According to GGA-PBEsol, In₂NAs [P-4m2, #115] has a volumetric mass density of 6.254 g/cm3, a mean nearest-neighbour (NN) spacing of 2.324 Å, an a-axis lattice constant of 3.900 Å, a lattice parameter c of 5.561 Å and an As-site bond length averaged over the 4 nearest neighbours of 2.570 Å. At the GGA-PBE level, spinel tricobalt tetrasulfide (+1% (001) biaxial strain) shows a V/N of 14.4 Å³/atom. As measured, unstrained Co3S4 (Fd-3m) has a volume of 14.91 Å³/atom (diffraction). At the r²SCAN level, Nb₃ZrO₈ [Cmmm, #65] (remark: doubtful) shows an electronic DOS in a window of about ±0.4 eV centered on the Fermi energy of 0.839 states/eV per atom. At the GGA-PBEsol level, Cu₂GaScO₄ [P-3m1, #164] (+3.6% shear, axes [11-20] and [0001]) shows a strain energy of 1.100 meV atom⁻¹ and a shear stress σ_s of 0.836 GPa.